Simulation summary

3C-gallium(III) phosphide, under biaxial strain of -3% in the (001) plane by PET-OMat-S (machine-learned potential) (remark: without LO-TO splitting) -> highest zone-center phonon frequency 362 cm-1; vs measured: unstrained GaP (F-43m): highest zone-centre phonon 364.2 cm⁻¹ (far-infrared ellipsometry)
rhombohedral Li<sub>7</sub>TaO<sub>6</sub> [R3] by MACE-MPA-0 (machine-learned potential) -> volume 9.6 Å³/atom
TiWAl6 [P4/mmm] by PBE -> lowest optical phonon at the zone centre (negative if imaginary) 127.6 cm⁻¹
Hf2ZrNbO8 [Amm2], +1.5% shear strain between [001] and [010] by LDA -> energy relative to the unstrained cell 0.335 meV/atom, shear stress 0.686 GPa
Pb2ZrTiO6 [P4/mmm], at 5 GPa by PBE -> change in volume -2.832 %
4H-carbon by HSE06 -> calculated band gap 5.75 eV; vs measured: C (diamond, Fd-3m): band gap 5.5 eV (bulk)
monoclinic Al<sub>2</sub>B<sub>3</sub>N<sub>5</sub> [Cm], -4.5% (001) biaxial strain, out-of-plane dimension fixed by PBE -> energy relative to the unstrained cell 69.85 meV/atom, mean in-plane stress, positive in tension -29.46 GPa
vanadium aluminum carbide MAX phase, uniaxial strain ∥ [0001]: +2% by PBEsol -> density of states within about 0.2 eV of the Fermi level 0.559 states/eV per atom, energy relative to the unstrained cell 4.284 meV/atom, uniaxial stress, positive in tension 5.672 GPa
hexagonal silicon dioxide [P6<sub>2</sub>22], uniaxial ε_[1-100] = -4.5%, ε<sub>⊥</sub> = 0 by PBEsol (remark: doubtful) -> hole mass (harmonic mean over directions) 2.422 m_e
trigonal lanthanum scandate [P3m1] by GW (G0W0 from PBE) -> calculated band gap 5.21 eV; vs measured: LaScO3 (Pnma): band gap 6.0 eV (onset of optical conductivity)
cubic CsRbTeI<sub>6</sub> [F-43m], uniaxial strain ∥ [001]: +4.5% by PBEsol -> density 4.666 g/cm³, mean distance to the nearest neighbour 3.179 Å, shortest distance from Te to its first shell of neighbours 2.928 Å, longest distance from Te to its first shell of neighbours 2.945 Å, mean transverse strain -1.228 %
trigonal Zn<sub>6</sub>SeTe<sub>5</sub> [P3m1] by PBEsol -> calculated smallest direct gap 0.733 eV
tetragonal Hf<sub>3</sub>NbO<sub>8</sub> [P-4m2], under biaxial strain of +1.6% in the (110) plane by RPBE (remark: doubtful: the average over energy may be far from the value at the Fermi level itself, and can even change the other way) -> density of states within about 0.4 eV of the Fermi level 0.259 states/eV per atom
tetragonal LaOF [P4/nmm] by PET-MAD-S 1.6+D3(BJ) (machine-learned potential) -> volume 15.5 Å³/atom; vs measured: volume 16.32 Å³/atom (diffraction)
orthorhombic Li<sub>12</sub>Sc<sub>4</sub>SO<sub>11</sub> [Amm2], at the lattice parameters of Li<sub>12</sub>Mn<sub>4</sub>SO<sub>11</sub> by PBEsol (remark: doubtful: the gap is so narrow that the bands may be crossed or inverted) -> calculated smallest direct gap 0.088 eV
Hf<sub>2</sub>Ti<sub>2</sub>S<sub>4</sub>TeSe<sub>3</sub>, 2D form, uniaxially strained by +1.5% along a shortest lattice vector by LDA (remark: doubtful) -> electron affinity 5.57 eV
monoclinic Nb<sub>3</sub>Co<sub>3</sub>SnGeSi<sub>2</sub> [Pm], uniaxial ε_[100] = +2%, ε<sub>⊥</sub> = 0 by r2SCAN (remark: doubtful: the cells may differ in a second way, such as a distortion that only some of them made, so their differences needn't come from the stated change) -> shortest distance from Co to its first shell of neighbours 2.232 Å, longest distance from Co to its first shell of neighbours 2.647 Å
monoclinic AlB<sub>3</sub>N<sub>3</sub>P [Cm], under biaxial strain of +3% in the (001) plane by PBEsol -> volume 10.3 Å³/atom
Mo3ReS8 [Pmm2] by optB88-vdW -> volume 18.2 Å³/atom
hexagonal HfZrRe<sub>2</sub>Si<sub>2</sub> [P-62m] by SevenNet-0 (machine-learned potential) (remark: without LO-TO splitting) -> highest zone-center phonon frequency 447 cm-1
orthorhombic SrCaGe [Pnma], at the lattice parameters of SrCaSn by PBE -> calculated smallest direct gap 0.296 eV
CoAuC2Se2 [Pc], -1% biaxial strain in the (001) plane by PBE -> energy relative to the unstrained cell 2.031 meV/atom, mean in-plane stress, positive in tension -2.480 GPa
tetragonal Ba<sub>3</sub>TaZr<sub>2</sub>O<sub>9</sub> [P4/mmm] by SevenNet-0 (machine-learned potential) -> formation energy -3.16 eV/atom
orthorhombic Ba<sub>2</sub>InSbSe<sub>5</sub> [Cmc2<sub>1</sub>], under biaxial strain of +1.5% in the (001) plane by LDA -> mean electron effective mass 0.18 m_e
monoclinic Bi<sub>2</sub>Sb<sub>4</sub>SeTe<sub>8</sub> [Cm], under biaxial strain of +4.5% in the (100) plane by PBE+D3(BJ) -> volume 32.9 Å³/atom
Bi2Sb2Se3Te3 [R3m] by PBE+D3(BJ) -> volume 29.7 Å³/atom
tetragonal ZrSiC<sub>2</sub> [P-4m2] by PBEsol (remark: without LO-TO splitting) -> highest zone-center phonon frequency 722 cm-1
In2AlN2As [Imm2] by SCAN -> density of states within about 0.2 eV of the Fermi level 0.023 states/eV per atom
trigonal InGa<sub>5</sub>P<sub>3</sub>As<sub>3</sub> [P3m1], external pressure of 4.5 GPa by PBEsol -> mean electron effective mass 0.06 m_e
Mn2IrCo [C2/m], +2% biaxial strain in the (001) plane by PBEsol (remark: not the ground state) -> longest distance from Mn to its first shell of neighbours 2.612 Å, strain normal to the (001) plane -1.401 %
tetragonal ZrAl [P4/mmm] by r2SCAN -> density 5.112 g/cm³, mean distance to the nearest neighbour 2.990 Å, lattice constant a 3.039 Å, lattice constant c 4.159 Å, mean distance from the Zr site to its 12 nearest neighbours 3.006 Å; vs measured: ZrAl (Cmcm): density 5.02 g/cm³ (X-ray density, Guinier X-ray diffraction)
trigonal AlGa<sub>2</sub>P<sub>3</sub> [P3m1] by MACE-MPA-0 (machine-learned potential) -> elastic constant C44 36.86 GPa, Poisson's ratio (Hill average) 0.289, Vickers hardness (empirical estimate) 6.311 GPa, longitudinal speed of sound in a polycrystal 6.391 km/s, transverse speed of sound in a polycrystal 3.484 km/s, elastic Debye temperature 420.4 K